DFT results

PET-OMAD-S (machine-learned potential) run on cubic AlB3N4 [P-43m] finished: GH = 228.2 GPa, E_Hill = 547.3 GPa, highest Γ-point phonon frequency of the simulation cell = 1035 cm-1, alloy formation enthalpy from the F-43m parent compounds BN and AlN = 299.6 meV atom⁻¹, Poisson's ratio (Voigt–Reuss–Hill average) = 0.200, empirical Vickers hardness estimate = 34.45 GPa
GGA-PBEsol run on cubic NaH [Fm-3m] finished: Poisson's ratio (Voigt–Reuss–Hill average) = 0.170, polycrystalline P-wave velocity = 5.955 km/s, aggregate shear-wave velocity VS = 3.756 km/s, Debye temperature from elastic constants = 513.6 K
r²SCAN run on In [I4/mmm], +0.5% biaxial strain in the (110) plane finished: electronic DOS in a window of about ±0.2 eV centered on the Fermi energy = 0.418 states/eV per atom, mean Fermi speed = 15.89 10⁵ m/s, directionally averaged bare plasma frequency = 10.79 eV, directionally averaged resistivity–mean free path product = 7.141 10⁻¹⁶ Ω m², ⟨σ∥⟩ (tension positive) = 0.041 GPa; vs expt.: unstrained In (I4/mmm): plasma energy 10.9 eV (unrestricted Drude plus two-Lorentz fit)
HSE06@PBE run on trigonal Zn2CaAs2 [P-3m1], under 6 GPa finished: computed E_gap = 1.29 eV
GGA-PBEsol run on MgCu2-type SrAl2 [Fd-3m] finished: incompressibility = 52 GPa
GGA-PBEsol run on L12 ZrIr3 [Pm-3m], -1.5% biaxial strain in the (001) plane finished: calculated density = 18.49 g/cc, mean NN distance = 2.740 Å, minimum first-shell distance around Zr = 2.740 Å, maximum distance from Zr to its first-shell neighbors = 2.783 Å, strain perpendicular to the (001) plane = 1.573 %
GGA-PBEsol run on Pd finished: Debye temperature from elastic constants = 288.2 K; vs expt.: Debye temperature 274 K (fcc)
GGA-PBEsol run on TiSiC2 [P3m1], +0.75% uniaxial strain along [11-20] finished: computed smallest direct gap = 1.042 eV
GGA-PBEsol run on rhombohedral CaGeO3 [R-3c] finished: calculated density = 3.760 g/cc, mean NN distance = 1.834 Å, a = 5.538 Å, c = 16.03 Å, average nearest-neighbor distance at the 3-coordinate Ge site = 1.707 Å; vs expt.: CaGeO3 (perovskite, Pnma): density 5.17 g/cm³
r²SCAN run on monoclinic Mg4SrBaSb4 [C2/m] finished: computed E_gap = 1.23 eV
GGA-PBEsol run on YScAl2N4 [R-3m] (remark: without LO-TO splitting) finished: highest optical phonon frequency at Γ = 710 cm-1
PBEsol on HSE06 bands with spin–orbit coupling run on rhombohedral InNaSe2 [R-3m], under 2 GPa finished: one-third of the trace of the electron mobility tensor at 300 K = 92.30 cm2/V·s, electron mobility (⊥ c, 300 K) = 99.78 cm2/V·s, 300 K electron mobility along the crystallographic c-axis = 77.34 cm2/V·s, orientation-averaged mobility of holes at 300 K = 13.12 cm2/V·s, hole mobility perpendicular to the c axis at 300 K = 17.96 cm2/V·s, μh (∥ c, 300 K) = 3.436 cm2/V·s